Computed values

Task: estimate the QSGW result for TiSiO4 (space group #82) (+1.5% (001) biaxial strain).
Answer: calculated Eg^dir 9.001 eV

Task: estimate the r2SCAN result for Ba3SeO6 (space group #148).
Answer: calculated Eg^dir 3.479 eV

Q: What does HSE06 give for MgHg3ZnTe5 (magnesium mercury zinc telluride) (space group #160) ([11-20] axis strained uniaxially by +2.4%)?
A: The calculated Eg^dir is 0.460 eV.

Q: What does HSE06 give for Sr4OSe3 (space group #123)?
A: The calculated Eg^dir is 2.661 eV.

Q: What does r2SCAN give for BeCu2Cl4 (beryllium copper chloride) (space group #121)?
A: The calculated Eg^dir is 2.585 eV.

Task: estimate the HISS result for In3Ga2AsP4 (space group #160).
Answer: calculated Eg^dir 1.258 eV

Task: estimate the N12-SX result for RbK2LaBr6 (space group R3) (-1% biaxial strain in the (0001) plane).
Answer: calculated Eg^dir 5.934 eV

Task: estimate the HSE06 result for RbK2NaBr4 (rubidium potassium sodium bromide) (space group #10) (+3% equibiaxial strain in (001), other strain components zero).
Answer: calculated Eg^dir 5.141 eV

Task: estimate the TPSSh result for Cd3SeTe2 (space group Pmm2).
Answer: calculated Eg^dir 1.223 eV

Task: estimate the r2SCAN result for B2AsSb (space group P-4m2) (-1.5% uniaxial strain along [001]).
Answer: calculated Eg^dir 0.921 eV

Task: estimate the DD-RSH-CAM result for MgCd3SSe3 (space group #160) (-1% (0001) biaxial strain).
Answer: calculated Eg^dir 2.331 eV

Q: What does LDA give for MgMoN2 (space group P63/mmc) (+1.6% uniaxial strain along [11-20], other dimensions held)?
A: The calculated Eg^dir is 1.463 eV.

Q: What does GW (G0W0@r²SCAN) give for K3SbTe3 (space group #160)?
A: The calculated Eg^dir is 1.969 eV.

Task: estimate the HSE06 result for rock-salt InN ([110] axis strained uniaxially by -3%).
Answer: calculated Eg^dir 1.986 eV, E_strained − E_unstrained 11.14 meV atom⁻¹ and axial stress under uniaxial loading (tensile positive) -9.760 GPa
As measured, unstrained InN (P63mc) has a band gap of 0.68 eV (300 K, direct).

Task: estimate the r²SCAN+D3(BJ)-ATM+SOC result for zircon-type LuVO4 (space group #141) ([001] axis strained uniaxially by -1.2%).
Answer: calculated Eg^dir 3.360 eV
In the lab, unstrained LuVO4 (I41/amd) shows a band gap of 3.79 eV (normal-incidence reflectance maximum).

Q: What does LC-ωPBE give for Al2Sc3N5 (aluminum scandium nitride) (space group #12)?
A: The calculated Eg^dir is 7.551 eV.

Q: What does HSE06 give for h-MgO (space group P63/mmc)?
A: The calculated Eg^dir is 4.982 eV.
Measurements on MgO (Fm-3m) find a band gap of 7.8 eV (direct).

Q: What does PBEsol give for SrCaAg4S4 (space group C2/m) (on the lattice of BaCaAg4S4)?
A: The calculated Eg^dir is 0.650 eV.

Task: estimate the HISS result for baddeleyite-type TaNO.
Answer: calculated Eg^dir 3.965 eV
Experiment gives TaNO (P21/c) a smallest direct gap of 2.67 eV (powder, optical).

Q: What does HSE06 give for Ca2MgN2 (calcium magnesium nitride) (space group #12) (-0.5% (001) biaxial strain)?
A: The calculated Eg^dir is 1.192 eV, the E_strained − E_unstrained is 0.431 meV atom⁻¹ and the mean in-plane stress (negative in compression) is -0.804 GPa.

Task: estimate the DD-r²SCANH result for SnGeSiO6 (space group #149) (-4.5% (0001) biaxial strain).
Answer: calculated Eg^dir 6.720 eV

Q: What does optB88-vdW give for ScCd3AlO6 (scandium cadmium aluminum oxide) (space group #160)?
A: The calculated Eg^dir is 0.909 eV.

Task: estimate the LDA result for AgCuAl2S4 (space group I-42m).
Answer: calculated Eg^dir 1.276 eV

Q: What does r2SCAN give for GaAlNAs (space group Cc)?
A: The calculated Eg^dir is 1.664 eV.